{"formula": "Ti2W4MnCo", "sg": "P-4m2", "case": "1 + 1 superlattice", "xc": "r2SCAN", "remark": "doubtful: it includes the strain energy of another functional's geometry", "ΔHf [eV/atom]": -0.02}
{"formula": "orthorhombic Ca2Pt2Cd", "sg": "Immm", "xc": "HSE06", "ΔHf [eV/atom]": -0.88}
{"formula": "GdYIn2Al4", "sg": "P4/mmm", "case": "1 + 1 superlattice", "xc": "PBEsol", "ΔHf [eV/atom]": -0.43}
{"formula": "monoclinic Sn3Pb3S2Te4", "sg": "Pm", "xc": "BEEF-vdW", "mean atomic volume [Å³/atom]": 33.2}
{"formula": "tetragonal VSnO4", "sg": "P-421m", "case": "(2,2) superlattice", "xc": "r2SCAN", "ΔHf [eV/atom]": -2.22}
{"formula": "orthorhombic TaAlSi", "sg": "Pmn21", "case": "(2,2) superlattice", "xc": "PET-OMat-S (machine-learned potential)", "shear modulus (VRH average) [GPa]": 58.58, "aggregate Young's modulus Y (VRH) [GPa]": 155.2, "maximum zone-centre vibrational frequency of the computational cell [1/cm]": 384.2, "Poisson's ratio νH in the Hill approximation": 0.325, "longitudinal wave speed cL in a polycrystal [km/s]": 5.183, "transverse wave speed cT in a polycrystalline solid [km/s]": 2.639}
{"formula": "Ga6N3P2As", "sg": "Pm", "xc": "r2SCAN", "average nearest-neighbor distance for gallium atoms [Å]": 1.999}
{"formula": "orthorhombic TaTiMn4B2", "sg": "Amm2", "case": "(1,1) superlattice", "xc": "r2SCAN", "remark": "doubtful: it includes the strain energy of another functional's geometry", "ΔHf [eV/atom]": -0.31}
{"formula": "hexagonal TaN", "sg": "P63/mmc", "xc": "PBEsol", "mean atomic volume [Å³/atom]": 10.4, "experiment": "volume = 9.89 Å³/atom (diffraction)"}
{"formula": "monoclinic Sr2CeZrN4", "sg": "P2/c", "case": "(2,2) superlattice", "xc": "HSE06", "mean atomic volume [Å³/atom]": 15.6}
{"formula": "WMoRh2", "sg": "P4/mmm", "xc": "rSCAN", "DOS near EF (about ±0.4 eV) [states/eV per atom]": 0.570}
{"formula": "monoclinic SrCaPd2Ga", "sg": "C2", "case": "(1,1) superlattice", "xc": "r2SCAN", "theoretical density [g/cm3]": 5.926, "average nearest-neighbor distance [Å]": 2.749, "a-axis length [Å]": 10.13, "cell length b [Å]": 5.798, "lattice parameter c [Å]": 9.305, "conventional-cell β [degrees]": 122.7}
{"formula": "orthorhombic Mo2RhCo", "sg": "Pmmn", "xc": "r2SCAN", "DOS near EF (about ±0.4 eV) [states/eV per atom]": 0.907}
{"formula": "WNbSe4", "sg": "P-6m2", "xc": "rev-vdW-DF2", "DOS near EF (about ±0.4 eV) [states/eV per atom]": 0.429}
{"formula": "trigonal V2Cr2GaSnC2", "sg": "P3m1", "case": "(1,1) superlattice", "xc": "PBEsol+DMFT", "highest long-lived on-site d-electron moment in the paramagnetic (PM) phase [Bohr magnetons]": 0.599, "largest instantaneous d-shell magnetic moment [Bohr magnetons]": 2.015, "quasiparticle mass enhancement": 1.382}
{"formula": "hexagonal YLu", "sg": "P-6m2", "case": "(1,1) superlattice", "xc": "MACE-MPA-0 (machine-learned potential)", "mean atomic volume [Å³/atom]": 30.6}
{"formula": "RhAuCd2In2", "sg": "P4/mmm", "case": "2 + 2 superlattice", "xc": "HSE06", "computed Eg [eV]": 0.00}
{"formula": "NiAs-type AlP", "sg": "P63/mmc", "xc": "r2SCAN", "mean atomic volume [Å³/atom]": 16.0}
{"formula": "monoclinic W4BC", "sg": "P2/c", "case": "(1,1) superlattice", "xc": "PET-MAD-S 1.6 (machine-learned potential)", "bulk modulus B0 [GPa]": 310}
{"formula": "BaSrSe4Te2", "sg": "P21", "case": "2 + 2 superlattice", "xc": "r2SCAN", "mean atomic volume [Å³/atom]": 29.2}
{"formula": "triclinic KHSO3", "sg": "P-1", "xc": "LDA", "remark": "doubtful: it includes the strain energy of another functional's geometry", "ΔHf [eV/atom]": -1.78}
{"formula": "Pd6AlIn", "sg": "R-3m", "case": "2 + 2 superlattice", "xc": "r2SCAN", "DOS near EF (about ±0.4 eV) [states/eV per atom]": 0.714}
{"formula": "tetragonal LaYAl2O6", "sg": "P4/mmm", "case": "(2,2) superlattice", "xc": "HSE06", "computed Eg [eV]": 4.56}
{"formula": "tetragonal FeCoNi2", "sg": "P4/mmm", "xc": "PBEsol", "theoretical density [g/cm3]": 9.119, "average nearest-neighbor distance [Å]": 2.440, "a-axis length [Å]": 3.451, "lattice parameter c [Å]": 3.550, "average distance between Co and its 12 nearest neighbours [Å]": 2.464}